Q: What does rigid-ion Morse (force field) give for ordered Ge$_{0.75}$Si$_{0.25}$O$_2$ in C2/m, #12 (uniaxial [001] strain of -0.8%)?
A: The average volume per atom is 9 Å^3/atom.

When Bi2Te3 (R-3m) is measured, the volume is 33.95 Å³/atom (diffraction).
Task: estimate the PET-OMat-S+D3(BJ) (machine-learned potential) result for Bi$_2$Te$_3$ in R$\bar{3}$m, #166.
Answer: average volume per atom 34 Å^3/atom

Experimentally, O6PbSb2 (P-31m) has a volume of 14.49 Å³/atom (diffraction).
Task: estimate the SevenNet-l3i5 (machine-learned potential) result for O$_6$PbSb$_2$ in P$\bar{3}$1m, #162.
Answer: average volume per atom 15 Å^3/atom

Task: estimate the PBEsol result for SnSi5N8 in Pm.
Answer: average volume per atom 11 Å^3/atom

Task: estimate the PBE result for ordered Mg$_{0.5}$Zn$_{0.5}$O in Pm, #6.
Answer: average volume per atom 13 Å^3/atom

Q: What does rigid-ion Morse (force field) give for SrMgTi2O6 in Fm-3m?
A: The average volume per atom is 12 Å^3/atom.

Q: What does PBE give for GaB4N4P in R3m?
A: The average volume per atom is 8 Å^3/atom.

Task: estimate the optB88-vdW result for CaP$_2$Pt$_2$ in I4/mmm, #139.
Answer: average volume per atom 18 Å^3/atom

Task: estimate the r2SCAN result for KNbSe$_3$ in R3m, #160.
Answer: average volume per atom 28 Å^3/atom

Q: What does optB88-vdW give for ordered W$_{0.5}$Mo$_{0.5}$S$_{0.75}$Te$_{1.25}$ in Pm, #6 (uniaxial [100] strain of +0.75%)?
A: The average volume per atom is 24 Å^3/atom.

Q: What does PET-OMat-S (machine-learned potential) give for B$_3$GaN$_3$Sb in R3m, #160?
A: The average volume per atom is 15 Å^3/atom.

Task: estimate the PET-OMat-S (machine-learned potential) result for InPdSn in Amm2, #38.
Answer: average volume per atom 22 Å^3/atom